Calculated properties

rVV10 gives ZrSn$_3$Se$_8$ (space group P-3m1) a ΔH$_f$ of -0.55 eV per atom. r2SCAN gives SnTaSeTe$_3$ (space group P3m1) a density of states within about 0.2 eV of the Fermi energy of 0.771 states/eV per atom. PBEsol gives Co$_3$Ag (space group Imm2) a mean atomic volume of 12.0 Å³/atom. r2SCAN gives Cs$_3$TiF$_7$ (space group P4/mbm) ((001)-plane biaxial strain: +2.4%) a calculated energy gap of 3.45 eV. In experiments on LaFeO3 (Pnma), the formation enthalpy is -1374 kJ/mol (298 K). revTPSS predicts that lanthanum ferrite (space group R3m) has a ΔH$_f$ of -2.39 eV per atom. PBE+D3(BJ) predicts that ordered Zr$_{0.5}$Ti$_{0.5}$S$_2$ (space group P-3m1) ((0001)-plane biaxial strain: -1.2%) has a lattice parameter a of 3.467 angstrom, a c of 11.27 angstrom, a crystal density of 3.784 g/cm^3, a mean NN distance of 2.479 angstrom, a minimum first-shell distance around S of 2.433 angstrom and a distance from S to its farthest first-shell neighbor of 2.524 angstrom. r2SCAN predicts that Al$_3$PAs$_2$ (space group P3m1) has a mean atomic volume of 22.0 Å³/atom. r2SCAN predicts that HgZn$_5$Te$_6$ (space group Cm) ((100)-plane biaxial strain: -1%) has an average electron effective mass of 0.10 m_0.